Simulation summary

G0W0 with the Bethe-Salpeter equation (from r²SCAN) gives anhydrite (CaSO4) in Cmcm (remark: estimated for the indirect exciton, with the direct one at 9.01 eV) a computed optical gap E<sub>opt</sub> from G_0W_0 plus the Bethe-Salpeter equation of 8.49 eV.

G0W0 with the Bethe-Salpeter equation (from r²SCAN) predicts that Mg2SnO4 in P4122 (remark: estimated for the indirect exciton, with the direct one at 5.46 eV) has a computed optical gap E<sub>opt</sub> from G_0W_0 plus the Bethe-Salpeter equation of 5.37 eV.

G0W0 with the Wannier-Mott model (from r²SCAN) predicts that Ba<sub>3</sub>SbI<sub>3</sub> in Pm-3m (remark: with the binding by the Wannier-Mott model) has a computed optical gap E<sub>opt</sub> from G_0W_0 plus the Bethe-Salpeter equation of 1.88 eV.

G0W0 with the Wannier-Mott model (from r²SCAN) gives YTh<sub>2</sub>SiN<sub>5</sub> in P-4c2 (remark: with the binding by the Wannier-Mott model) a computed optical gap E<sub>opt</sub> from G_0W_0 plus the Bethe-Salpeter equation of 2.64 eV.

G0W0 with the Wannier-Mott model (from r²SCAN) gives Mg<sub>3</sub>PN in Pm-3m (remark: with the Wannier-Mott model standing in for that equation) a computed optical gap E<sub>opt</sub> from G_0W_0 plus the Bethe-Salpeter equation of 2.82 eV.

G0W0 with the Bethe-Salpeter equation (from r²SCAN) predicts that vacancy-ordered double perovskite Cs<sub>2</sub>HfBr<sub>6</sub> has a computed optical gap E<sub>opt</sub> from G_0W_0 plus the Bethe-Salpeter equation of 4.36 eV, a lowest direct excitonic transition energy from G₀W₀ and the Bethe–Salpeter equation of 4.38 eV and a computed binding energy of the exciton associated with the optical gap of 1.41 eV.

G0W0 with the Bethe-Salpeter equation (from r²SCAN) gives Ga<sub>2</sub>B<sub>3</sub>P<sub>5</sub>O<sub>20</sub> in P1 a computed optical gap E<sub>opt</sub> from G_0W_0 plus the Bethe-Salpeter equation of 8.24 eV, a lowest direct excitonic transition energy from G₀W₀ and the Bethe–Salpeter equation of 8.31 eV and a computed binding energy of the exciton associated with the optical gap of 1.25 eV.

G0W0 with the Bethe-Salpeter equation (from r²SCAN) gives Cs<sub>2</sub>InCl<sub>5</sub> in Cmcm a computed optical gap E<sub>opt</sub> from G_0W_0 plus the Bethe-Salpeter equation of 4.68 eV, a lowest direct excitonic transition energy from G₀W₀ and the Bethe–Salpeter equation of 4.73 eV and a computed binding energy of the exciton associated with the optical gap of 1.12 eV.

G0W0 with the Bethe-Salpeter equation (from r²SCAN) predicts that Na<sub>3</sub>Sc<sub>2</sub>(BO<sub>3</sub>)<sub>3</sub> in R-3c has a computed optical gap E<sub>opt</sub> from G_0W_0 plus the Bethe-Salpeter equation of 5.63 eV, a lowest direct excitonic transition energy from G₀W₀ and the Bethe–Salpeter equation of 5.63 eV and a computed binding energy of the exciton associated with the optical gap of 0.81 eV.

G0W0 with the Bethe-Salpeter equation (from r²SCAN) predicts that Sc(SO<sub>4</sub>)Br in P4/nmm (remark: estimated for the indirect exciton, with the direct one at 5.39 eV) has a computed optical gap E<sub>opt</sub> from G_0W_0 plus the Bethe-Salpeter equation of 5.26 eV.

G0W0 with the Bethe-Salpeter equation (from r²SCAN) gives Li<sub>2</sub>WO<sub>4</sub> in Fd-3m a computed optical gap E<sub>opt</sub> from G_0W_0 plus the Bethe-Salpeter equation of 5.47 eV, a lowest direct excitonic transition energy from G₀W₀ and the Bethe–Salpeter equation of 5.47 eV and a computed binding energy of the exciton associated with the optical gap of 2.12 eV. In the lab, Li2WO4 (R-3) shows an optical gap of 4.1 eV (direct allowed Tauc fit, UV-Vis Kubelka-Munk Tauc plot).

G0W0 with the Bethe-Salpeter equation (from r²SCAN) predicts that RbInBr<sub>2</sub> in Pnma (remark: estimated for the indirect exciton, with the direct one at 4.33 eV) has a computed optical gap E<sub>opt</sub> from G_0W_0 plus the Bethe-Salpeter equation of 4.02 eV.

G0W0 with the Wannier-Mott model (from r²SCAN) gives CoPS in Pca2<sub>1</sub> (remark: with the Wannier-Mott model standing in for that equation, estimated for the indirect exciton, with the direct one at 2.05 eV) a computed optical gap E<sub>opt</sub> from G_0W_0 plus the Bethe-Salpeter equation of 1.81 eV. Experiment gives CoPS (pyrite-type derivative, tetragonal) a band gap of 0.4 eV (298 K).

G0W0 with the Bethe-Salpeter equation (from r²SCAN) gives CaSiF6 in Fm-3m a computed optical gap E<sub>opt</sub> from G_0W_0 plus the Bethe-Salpeter equation of 10.83 eV, a lowest direct excitonic transition energy from G₀W₀ and the Bethe–Salpeter equation of 10.83 eV and a computed binding energy of the exciton associated with the optical gap of 1.90 eV.

G0W0 with the Bethe-Salpeter equation (from r²SCAN) predicts that Sr<sub>2</sub>Si(CN<sub>2</sub>)<sub>4</sub> in I-4 has a computed optical gap E<sub>opt</sub> from G_0W_0 plus the Bethe-Salpeter equation of 5.69 eV, a lowest direct excitonic transition energy from G₀W₀ and the Bethe–Salpeter equation of 5.69 eV and a computed binding energy of the exciton associated with the optical gap of 1.55 eV.

G0W0 with the Bethe-Salpeter equation (from r²SCAN) predicts that Li<sub>3</sub>TaO<sub>4</sub> in Pmn2<sub>1</sub> (remark: estimated for the indirect exciton, with the direct one at 6.87 eV) has a computed optical gap E<sub>opt</sub> from G_0W_0 plus the Bethe-Salpeter equation of 6.64 eV. Experimentally, Li3TaO4 (alloy, Fm-3m) has a band gap of 4.65 eV.

G0W0 with the Bethe-Salpeter equation (from r²SCAN) predicts that ScAlF<sub>6</sub> in Fm-3m has a computed optical gap E<sub>opt</sub> from G_0W_0 plus the Bethe-Salpeter equation of 9.25 eV, a lowest direct excitonic transition energy from G₀W₀ and the Bethe–Salpeter equation of 9.25 eV and a computed binding energy of the exciton associated with the optical gap of 3.19 eV.

G0W0 with the Bethe-Salpeter equation (from r²SCAN) gives scheelite-type BaMoO<sub>4</sub> a computed optical gap E<sub>opt</sub> from G_0W_0 plus the Bethe-Salpeter equation of 4.52 eV, a lowest direct excitonic transition energy from G₀W₀ and the Bethe–Salpeter equation of 4.52 eV and a computed binding energy of the exciton associated with the optical gap of 2.07 eV. Experiment gives it an optical gap of 4.5 eV (scheelite, powder, ball-milled 5 h at 500 rpm, crystallite size 24 nm, UV-Vis absorption).

G0W0 with the Bethe-Salpeter equation (from r²SCAN) gives BaBe<sub>2</sub>N<sub>2</sub> in I4/mcm a computed optical gap E<sub>opt</sub> from G_0W_0 plus the Bethe-Salpeter equation of 2.43 eV, a lowest direct excitonic transition energy from G₀W₀ and the Bethe–Salpeter equation of 2.47 eV and a computed binding energy of the exciton associated with the optical gap of 0.28 eV.

G0W0 with the Bethe-Salpeter equation (from r²SCAN) predicts that Cs<sub>2</sub>SiF<sub>6</sub> in P6<sub>3</sub>mc has a computed optical gap E<sub>opt</sub> from G_0W_0 plus the Bethe-Salpeter equation of 10.61 eV, a lowest direct excitonic transition energy from G₀W₀ and the Bethe–Salpeter equation of 10.61 eV and a computed binding energy of the exciton associated with the optical gap of 1.42 eV.

G0W0 with the Bethe-Salpeter equation (from r²SCAN) predicts that SrB<sub>2</sub>O<sub>3</sub>F<sub>2</sub> in P31m (remark: estimated for the indirect exciton, with the direct one at 10.07 eV) has a computed optical gap E<sub>opt</sub> from G_0W_0 plus the Bethe-Salpeter equation of 9.95 eV.

G0W0 with the Bethe-Salpeter equation (from r²SCAN) gives NaBa2O(BO3) in C2/c a computed optical gap E<sub>opt</sub> from G_0W_0 plus the Bethe-Salpeter equation of 4.27 eV, a lowest direct excitonic transition energy from G₀W₀ and the Bethe–Salpeter equation of 4.35 eV and a computed binding energy of the exciton associated with the optical gap of 0.61 eV.

G0W0 with the Bethe-Salpeter equation (from r²SCAN) predicts that LiAlS<sub>2</sub> in Pna2<sub>1</sub> has a computed optical gap E<sub>opt</sub> from G_0W_0 plus the Bethe-Salpeter equation of 5.75 eV, a lowest direct excitonic transition energy from G₀W₀ and the Bethe–Salpeter equation of 5.75 eV and a computed binding energy of the exciton associated with the optical gap of 0.55 eV.

G0W0 with the Bethe-Salpeter equation (from r²SCAN) gives NaAlS2 in I-42d a computed optical gap E<sub>opt</sub> from G_0W_0 plus the Bethe-Salpeter equation of 5.44 eV, a lowest direct excitonic transition energy from G₀W₀ and the Bethe–Salpeter equation of 5.44 eV and a computed binding energy of the exciton associated with the optical gap of 0.30 eV.